Calculated properties

When MgBeSe2 (P3m1) is calculated with MS2, the electron effective mass is 0.25 m₀.
When LiBiSe2 (R-3m) is calculated with PBEsol, the average volume per atom is 23 Å^3/atom.
When Hf2CP (P-3m1, trigonal) is calculated with SevenNet-0 (machine-learned potential), the bulk modulus B0 is 165 GPa.
When NaCl-type ScSb ((110) biaxial strain, ε = -1%) is calculated with PBEsol (remark: without LO-TO splitting), the ω_max(Γ) is 235 cm⁻¹.
When cubic TiH2 is calculated with r2SCAN, the average volume per atom is 7 Å^3/atom. In the lab, it shows a volume of 7.25 Å³/atom (diffraction).
We ran r2SCAN on VZn3 (Pm-3m) (at 2 GPa) and found that its density of states N(E) averaged over approximately EF ± 0.2 eV is 0.450 states/eV per atom and its average vF is 3.940 10⁵ m/s.
We ran r2SCAN on hcp Cd and found that its density of states N(E) averaged over approximately EF ± 0.2 eV is 0.200 states/eV per atom and its average vF is 14.99 10⁵ m/s.
We ran r2SCAN on MoW2 (I4/mmm) and found that its calculated band-gap energy is 0.0 eV.
When Ti (Fm-3m, cubic) ((111) biaxial strain, ε = +1.6%) is calculated with PBEsol, the average volume per atom is 17 Å^3/atom. In the lab, unstrained Ti (P63/mmc) shows a volume of 17.64 Å³/atom (diffraction).
We ran vdW-DF2 on TlScSe2 (I4/mcm) (remark: without LO-TO splitting) and found that its ω_max(Γ) is 309 cm⁻¹.
We ran PBEsol on Hg3PbF8 (Pm-3m, cubic) and found that its average volume per atom is 15 Å^3/atom.
When rock salt CaSe (+2.25% [001] uniaxial strain, lateral dimensions fixed) is calculated with GW (G0W0@PBE), the calculated band-gap energy is 3.7 eV. In experiments on unstrained CaSe (NaCl type, Fm-3m), the band gap is 3.85 eV (single crystal, 2 K, indirect, X conduction band to Gamma valence band).
When LuYO3 (P3m1, trigonal) is calculated with SCAN, the minimum optical phonon frequency ω_min at the Γ point (imaginary modes negative) is 139.3 cm⁻¹.
When purple plague (AuAl2) (external pressure of 7.5 GPa) is calculated with EAM (force field), the average volume per atom is 18 Å^3/atom. Experiment gives AuAl2 (Fm-3m) at ambient pressure a volume of 18.00 Å³/atom (diffraction).
We ran GFN1-xTB (tight binding) on ordered In0.5Al0.5P (P-4m2, tetragonal) (uniaxial strain ∥ [110]: +0.8%) and found that its average volume per atom is 24 Å^3/atom.
We ran PBEsol on TaMoN2 (P-6m2) and found that its Debye temperature from elastic constants is 610.7 K.